DFT results

orthorhombic Ti₃Ru₆AlGe₂ [Immm] | r2SCAN meta-GGA | compression modulus: 242 GPa
Co3(HPO3)2(OH)2 [R-3m] | r²SCAN+U+rVV10 | compression modulus: 35 GPa
Na2BiCu4O8 [P21/c] | r2SCAN meta-GGA | compression modulus: 73 GPa
monoclinic Na₅Nd₄Au(BO₃)₆ [Cm] | r2SCAN meta-GGA | compression modulus: 96 GPa
Ba6Mg2MnHfMo2O18 [Immm] | r2SCAN meta-GGA | compression modulus: 141 GPa
hexagonal LuNb₄Se₈ [P6₃/mmc] | r²SCAN+rVV10 | compression modulus: 69 GPa
cubic Ag₂TeO₄ [Fd3̄m] | r2SCAN meta-GGA | compression modulus: 86 GPa
triclinic Mn₁₃Ge₂ [P1̄] | r2SCAN meta-GGA | compression modulus: 80 GPa
TlBa2BiO6 [P21/c] | r2SCAN meta-GGA | compression modulus: 114 GPa
cubic Lu₂Si₂O₇ [Fd3̄m] | r2SCAN meta-GGA | compression modulus: 255 GPa
trigonal La₃Be₂B₄ [P3̄m1] | r²SCAN+rVV10 | compression modulus: 95 GPa
monoclinic SrNd₂Ga₂O₇ [Cc] | r2SCAN meta-GGA | compression modulus: 154 GPa
cubic PdSiTe [P2₁3] | r2SCAN meta-GGA | compression modulus: 106 GPa
tetragonal TiSnO₃ [P4₂/n] | r²SCAN+U | compression modulus: 56 GPa [experimental value: TiSnO3 (R-3): bulk modulus = 23 GPa (synchrotron powder diffraction in a diamond anvil cell to 19 GPa)]
trigonal Mo₂Zn₂C [P3̄m1] | r²SCAN+rVV10 | compression modulus: 157 GPa
monoclinic Y₂GaSn [P2₁/m] | DFT (PBEsol) | compression modulus: 74 GPa
monoclinic Cu₁₁O₃ [C2/c] | r2SCAN meta-GGA | compression modulus: 130 GPa
tetragonal TaWC [P4/nmm] | r2SCAN meta-GGA | compression modulus: 308 GPa
Gd16Ga8O35 [P1] | r2SCAN meta-GGA | compression modulus: 124 GPa
tetragonal CaSm₂Gd₅N₈ [I4/mmm] | r2SCAN meta-GGA | compression modulus: 150 GPa
rhombohedral Sc₂Zr₁₀Ga₄C₇Br [R3m] | r2SCAN meta-GGA | compression modulus: 136 GPa
orthorhombic Nb₂MoCN₂ [Amm2] | DFT (PBEsol) | compression modulus: 348 GPa
trigonal Na₂Tb₃Mg₂B₄ [P3̄m1] | r²SCAN+rVV10 | compression modulus: 47 GPa
hexagonal Fe₃GaSi₂ [P6/mmm] | r2SCAN meta-GGA | compression modulus: 150 GPa
ZnBe2S3 [Cc] | r2SCAN meta-GGA | compression modulus: 90 GPa
Li3Mg13Al13As4Se8S20 [P-42m] | r2SCAN meta-GGA | compression modulus: 51 GPa
triclinic Ag₇MgAl₇RuF₃₂ [P1] | r2SCAN meta-GGA | compression modulus: 68 GPa
CsSc5Al2Hf2N10 [P-3m1] | r²SCAN+rVV10 | compression modulus: 182 GPa
wurtzite-stannite Ag₂HgSnS₄ | r²SCAN+rVV10 | compression modulus: 59 GPa
trigonal AlNbTe₂ [P3̄m1] | DFT (PBEsol) | compression modulus: 55 GPa
YF3 [P-3c1] | r2SCAN meta-GGA | compression modulus: 137 GPa
orthorhombic LiB₆C [Amm2] | r2SCAN meta-GGA | compression modulus: 194 GPa